Si4GeC3 (P-43m, No. 215); DFT-PBEsol (remark: doubtful); mean density of states in a window of roughly ±0.4 eV centred on E_F: 0.127 states/eV per atom
Ti2ZrVO8 (C222); PET-OMat-S (machine-learned potential); mean atomic volume: 12.4 Å³/atom
Ga2PSb (P3m1, No. 156); DFT-PBEsol; mean density of states in a window of roughly ±0.2 eV centred on E_F: 0.058 states/eV per atom
chromium ruthenium oxide (CrRu2O6), free-standing 2D crystal; DFT-PBE; vacuum work function: 6.82 eV
monoclinic Fe3Se4 (C2/m), (010) surface, 6.8 Å film; DFT-PBE; E_surf: 0.47 J m⁻²
MnInAl intermetallic (Fmmm, No. 69); DFT-PBE; mean density of states in a window of roughly ±0.4 eV centred on E_F: 0.593 states/eV per atom; spin polarisation near the Fermi level: -21.75 %; maximum site-projected spin moment: 2.196 Bohr magnetons
BiScSTe2, free-standing 2D crystal; DFT-PBE (remark: doubtful); ionization potential: 5.87 eV
Li4PH (C2/c, No. 15); DFT-PBEsol; computed widest DOS gap near the Fermi level E_F: 1.095 eV; computed occupied-unoccupied gap: 1.095 eV
3R-MoSe2, free-standing 2D crystal, 1-layer-thick film; DFT (LDA); ionization potential: 5.57 eV
Sc6InN7 (C2/m), neutral N vacancy (site 2 of 4), 28-atom cell, from the pure elements; DFT-PBEsol; E_f: 2.26 eV
barium cadmium phosphide (BaCd2P2) (P-3m1, No. 164), O_P, 1/12 substitution; DFT-PBEsol; lattice constant a: 4.332 angstrom; unit-cell edge length c: 7.535 angstrom; ⟨d_NN⟩ (dopant site, 4-fold coordination): 2.680 angstrom; per-atom volume change ΔV/V_0: -1.304 %
bismuth fluoride (BiF5) (I4/m, No. 87); SevenNet-0+D3(BJ) (machine-learned potential); mean atomic volume: 15.9 Å³/atom [experimental value: volume = 15.26 Å³/atom (diffraction)]
Si2GeO6 (C2, No. 5); DFT-r2SCAN; average electron effective mass: 0.52 mₑ
Bi4SeTe5, Va_Te⁰ (site 2 of 3) in a sheet, 20-atom cell, chemical potentials of the pure elements; DFT-r2SCAN (remark: doubtful: it includes the strain energy of another functional's geometry); E_f: 1.47 eV
PtNi intermetallic (C2/m, No. 12); SCAN; total magnetic moment per atom: 0.67 μ_B/atom [experimental value: Ni0.5Pt0.5 (alloy, Fm-3m): saturation moment per atom = 0.22 μB (average moment per atom)]
TaMo3Ge4Si4 (I4mm, No. 107); MACE-MPA-0 (machine-learned potential); mean atomic volume: 14.6 Å³/atom
yttrium scandium aluminum nitride (YScAlN3) (P3m1, No. 156); SevenNet-0 (machine-learned potential); heat of formation: -1.50 eV atom⁻¹
Se (P3121, No. 152); DFT-HSE06; computed widest DOS gap near the Fermi level E_F: 1.147 eV; computed occupied-unoccupied gap: 1.147 eV [experimental value: band gap = 1.74 eV (hexagonal, 300 K, direct)]
indium gallium telluride (InGaTe2) (P-6m2, No. 187), Cl_Te (next to 3 Ga), 1/16 substitution; vdW-DF-cx (remark: doubtful); net spin magnetisation per cell: 0.104 Bohr magnetons; maximum site-projected spin moment: 0.015 Bohr magnetons
Sn3Si5 (R3m), Al substituting for Sn (site 1 of 3), 1 in 12; DFT-PBE; lattice constant a: 4.157 angstrom; unit-cell edge length c: 41.08 angstrom; ⟨d_NN⟩ (dopant site, 4-fold coordination): 2.522 angstrom; per-atom volume change ΔV/V_0: -1.261 %
cobalt ruthenium silicide (CoRu3Si8) (Pm-3m, No. 221); MACE-MPA-0 (machine-learned potential) (remark: doubtful: the cell and its end members may not have kept one structure); energy of mixing ΔE_mix (reference states: CoSi2 and RuSi2, both in space group Fm-3m): -3.079 meV/atom
Li3YBi2 (P-3m1), (10-10) surface, 8.1 Å film; DFT-PBE; E_surf: 0.77 J m⁻²
Si4Ge3Sn (P3m1, No. 156), Ge_i⁰, 32-atom cell, chemical potentials of the pure elements; MACE-MPA-0 (machine-learned potential); E_f: 1.96 eV
Co2Al5 intermetallic (C2/m, No. 12), (110) surface plane, t_film = 10.4 Å; DFT-PBE; mean density of states in a window of roughly ±0.2 eV centred on E_F: 0.603 states/eV per atom
lead cadmium telluride (PbCdTe2) (R-3m, No. 166), Cd_Pb⁰, 28-atom cell, chemical potentials of the pure elements; PET-OMAD-S (machine-learned potential); E_f: 0.29 eV
Fe2Ni intermetallic (I4/mmm, No. 139); DFT-PBEsol; total magnetic moment per atom: 1.81 μ_B/atom
MnFe (Pm-3m), (110) surface, 5.8 Å film; MACE-MPA-0 (machine-learned potential); E_surf: 2.46 J m⁻²
211 MAX phase Zr2AlC, Va_C⁰, periodic cell with 32 atoms; DFT-PBEsol; mean density of states in a window of roughly ±0.4 eV centred on E_F: 0.495 states/eV per atom
PtRuPd2Ni2Si3 (Amm2, No. 38); DFT-PBEsol; mean atomic volume: 12.9 Å³/atom
iron nickel boride (FeNiB2) (Pmn21, No. 31), (010) surface plane, t_film = 20.8 Å; DFT (LDA) (remark: doubtful); mean density of states in a window of roughly ±0.2 eV centred on E_F: 0.574 states/eV per atom
Ga3AsN2 (Cmc21), (010) surface, 8.9 Å film; DFT (LDA); E_vac − E_CBM: 4.20 eV
titanium niobium silicide (TiNbSi4) (F222, No. 22); PET-OMAD-S (machine-learned potential); mean atomic volume: 14.1 Å³/atom